[PBEsol] TiTaCN (P3m1): density = 10.38 g/cm³, mean distance to the nearest neighbour = 2.153 Å, lattice constant a = 3.004 Å, lattice constant c = 5.219 Å, mean distance from the Ti site to its 6 nearest neighbours = 2.158 Å
[PBEsol] AgAuS (Cmcm): density = 9.386 g/cm³, mean distance to the nearest neighbour = 2.386 Å, lattice constant a = 4.460 Å, lattice constant b = 7.168 Å, lattice constant c = 7.457 Å, mean distance from the Au site to its 3 nearest neighbours = 2.507 Å; vs experiment: AgAuS (petrovskaite): density = 9.44 g/cm³ (X-ray density)
[PBEsol] Al-Ag compound Al₃Ag (Pm-3m): density = 4.776 g/cm³, mean distance to the nearest neighbour = 2.852 Å, lattice constant a = 4.034 Å, mean distance from Al to its 12 nearest neighbours = 2.852 Å, mean distance from Ag to its 12 nearest neighbours = 2.852 Å
[PBEsol] sodium niobium oxide NaNbO₂ (P6₃/mmc): density = 5.674 g/cm³, mean distance to the nearest neighbour = 2.184 Å, lattice constant a = 2.946 Å, lattice constant c = 11.51 Å, mean distance from the Na site to its 6 nearest neighbours = 2.325 Å; vs experiment: a = 2.955, c = 11.647 Å (diffraction)
[r2SCAN] cadmium tin sulfide CdSnS₂ (P-4m2): density = 4.156 g/cm³, mean distance to the nearest neighbour = 2.625 Å, lattice constant a = 4.294 Å, lattice constant c = 6.399 Å, mean distance from the Sn site to its 4 nearest neighbours = 2.794 Å
[PBEsol] LiAlO2 (I41/amd): density = 3.498 g/cm³, mean distance to the nearest neighbour = 1.901 Å, lattice constant a = 3.878 Å, lattice constant c = 8.322 Å, mean distance from the Al site to its 6 nearest neighbours = 1.928 Å; vs experiment: density = 3.51 g/cm³ (δ), a = 3.887, c = 8.3 Å (powder, diffraction)
[PBEsol] ordered SnTe₀.₂₅Se₀.₇₅ (Pm-3m): density = 6.345 g/cm³, mean distance to the nearest neighbour = 3.017 Å, lattice constant a = 6.034 Å, mean distance from Te to its 6 nearest neighbours = 3.017 Å, mean distance from Se to its 6 nearest neighbours = 3.017 Å
[PBEsol] tetragonal PdF₂: density = 5.939 g/cm³, lattice constant a = 4.828 Å, lattice constant c = 3.464 Å, mean distance from the Pd site to its 6 nearest neighbours = 2.150 Å; vs experiment: density = 5.76 g/cm³ (tetragonal, 298 K), a = 4.931, c = 3.367 Å (rutile)
[PBEsol] B2 TiAl (Pm-3m): density = 3.953 g/cm³, mean distance to the nearest neighbour = 2.733 Å, lattice constant a = 3.156 Å, mean distance from the Al site to its 8 nearest neighbours = 2.733 Å; vs experiment: TiAl (P4/mmm): density = 3.91 g/cm³
[PBEsol] AlCu (P4/nmm): density = 5.643 g/cm³, mean distance to the nearest neighbour = 2.509 Å, lattice constant a = 3.206 Å, lattice constant c = 5.184 Å, mean distance from the Al site to its 14 nearest neighbours = 2.793 Å; vs experiment: AlCu (η, C2/m): density = 5.31 g/cm³
[PBEsol] sodium lutetium sulfide NaLuS₂ (C2/m): density = 5.141 g/cm³, mean distance to the nearest neighbour = 2.720 Å, mean distance from Lu to its 6 nearest neighbours = 2.670 Å
[PBEsol] zincblende MgSe (F-43m): density = 3.281 g/cm³, mean distance to the nearest neighbour = 2.570 Å, lattice constant a = 5.935 Å, mean distance from the Mg site to its 4 nearest neighbours = 2.570 Å; vs experiment: MgSe (cubic): density = 4.2 g/cm³
[PBEsol] ordered BaTe₀.₂₅S₀.₇₅ (Pm-3m): density = 4.647 g/cm³, mean distance to the nearest neighbour = 3.256 Å, lattice constant a = 6.513 Å, mean distance from S to its 6 nearest neighbours = 3.256 Å, mean distance from Te to its 6 nearest neighbours = 3.256 Å
[PBEsol] Na4ClF3 (Pm-3m): density = 2.463 g/cm³, mean distance to the nearest neighbour = 2.495 Å, lattice constant a = 4.991 Å, mean distance from Cl to its 6 nearest neighbours = 2.495 Å, mean distance from F to its 6 nearest neighbours = 2.495 Å
[PBEsol] barium silicide Ba₂Si (Pnma): density = 4.606 g/cm³, mean distance to the nearest neighbour = 3.274 Å, lattice constant a = 8.294 Å, lattice constant b = 5.278 Å, lattice constant c = 9.972 Å, mean distance from the Ba site to its first shell of neighbours = 3.377 Å; vs experiment: a = 8.43, b = 5.4, c = 9.88 Å (diffraction, on the paper's own axes)
[PBEsol] hcp Mg (P63/mmc): density = 1.793 g/cm³, mean distance to the nearest neighbour = 3.169 Å, lattice constant a = 3.170 Å, lattice constant c = 5.174 Å, mean distance from the Mg site to its 12 nearest neighbours = 3.169 Å; vs experiment: density = 1.74 g/cm³ (HCP, 298 K), a = 3.209, c = 5.209 Å (hcp)
[PBEsol] BN (F-43m), +3% uniaxial strain along [110]: density = 3.432 g/cm³, mean distance to the nearest neighbour = 1.560 Å, shortest distance from B to its first shell of neighbours = 1.560 Å, longest distance from B to its first shell of neighbours = 1.589 Å, mean transverse strain = -0.332 %; vs experiment: unstrained BN (zincblende, F-43m): density = 3.45 g/cm³ (298 K)
[PBEsol] hafnium chloride HfCl₂ (Fm-3m): density = 7.168 g/cm³, mean distance to the nearest neighbour = 2.657 Å, lattice constant a = 6.137 Å, mean distance from the Cl site to its 6 nearest neighbours = 2.794 Å
[PBEsol] WVN2 (P-6m2): density = 11.74 g/cm³, mean distance to the nearest neighbour = 2.106 Å, lattice constant a = 2.805 Å, lattice constant c = 5.456 Å, mean distance from the W site to its 6 nearest neighbours = 2.141 Å
[PBEsol] rock-salt ScSb (Fm-3m), -0.5% biaxial strain in the (110) plane: density = 5.699 g/cm³, mean distance to the nearest neighbour = 2.887 Å, shortest distance from Sc to its first shell of neighbours = 2.887 Å, longest distance from Sc to its first shell of neighbours = 2.900 Å, strain normal to the (110) plane = 0.398 %
[PBEsol] half-Heusler TiCoAs (F-43m): density = 7.107 g/cm³, mean distance to the nearest neighbour = 2.398 Å, lattice constant a = 5.538 Å, mean distance from the As site to its 4 nearest neighbours = 2.398 Å
[PBEsol] rocksalt SrSe, +1.5% biaxial strain in the (001) plane: density = 4.516 g/cm³, mean distance to the nearest neighbour = 3.089 Å, shortest distance from Sr to its first shell of neighbours = 3.089 Å, longest distance from Sr to its first shell of neighbours = 3.149 Å, strain normal to the (001) plane = -0.407 %; vs experiment: unstrained SrSe (Fm-3m): density = 4.54 g/cm³
[PBEsol] Pt-Cu compound Pt₂Cu (P-3m1): density = 17.99 g/cm³, mean distance to the nearest neighbour = 2.616 Å, lattice constant a = 2.714 Å, lattice constant c = 6.565 Å, mean distance from the Pt site to its 12 nearest neighbours = 2.723 Å
[PBEsol] sodium lanthanum sulfide NaLaS₂ (R-3m): density = 3.790 g/cm³, mean distance to the nearest neighbour = 2.890 Å, lattice constant a = 4.184 Å, lattice constant c = 19.59 Å, mean distance from the La site to its 6 nearest neighbours = 2.863 Å